Simulation summary

Compound; Symmetry; Method; V/N [Å^3/atom]; experimental value
NaNbI2Cl6; P-1, triclinic; optB86b-vdW; 29.6; -
SiF2; Pnma; r2SCAN+rVV10; 14.1; -
SrS4O13; C2/c, monoclinic; r2SCAN+rVV10; 14.5; -
Pt2TeI2; I-4m2; r2SCAN+D4; 30.5; -
Mg3Ag12Cd3Al2; R32, rhombohedral; r2SCAN; 18.0; -
LiBH3; C2/m, monoclinic; PBEsol; 7.0; -
BiInSe2S; R3m; r2SCAN+rVV10; 26.3; -
Ra2LaI2Br5; P21/m, monoclinic; r2SCAN+rVV10; 36.5; -
La3PdN; Pnma, orthorhombic; r2SCAN; 24.9; -
CaZnSi; P63/mmc; r2SCAN; 21.0; -
Ta3GaB4; P-6m2, hexagonal; r2SCAN; 11.1; -
Mg4Pt4Ga; I4/mmm, tetragonal; PBE; 16.3; -
K2PdSeS; C2/m, monoclinic; r2SCAN+rVV10; 25.0; -
Si2N2ICl; P21; r2SCAN+rVV10; 20.3; -
PtO2; C2/m; r2SCAN; 13.0; -
Dy2OS2; Pnma, orthorhombic; r2SCAN; 19.8; volume 19.77 Å³/atom (diffraction)
Cs2ZnTiSe4; I-4, tetragonal; r2SCAN+rVV10; 33.0; -
LiCrTiS4; P2/m, monoclinic; r2SCAN+rVV10; 17.6; -
NaNbO2F2; Pc, monoclinic; r2SCAN; 13.2; -
BaSn4P5; R-3m, rhombohedral; r2SCAN; 23.3; -
scandium oxide; R-3c, rhombohedral; r2SCAN+D4; 11.6; Sc2O3 (Ia-3): volume 11.89 Å³/atom (296 K, diffraction)
KGeF3; R3c; PBEsol; 18.6; -
RbTe; P63/mmc; PBE; 47.2; -
KAcPo2; P-3m1; r2SCAN+rVV10; 44.0; -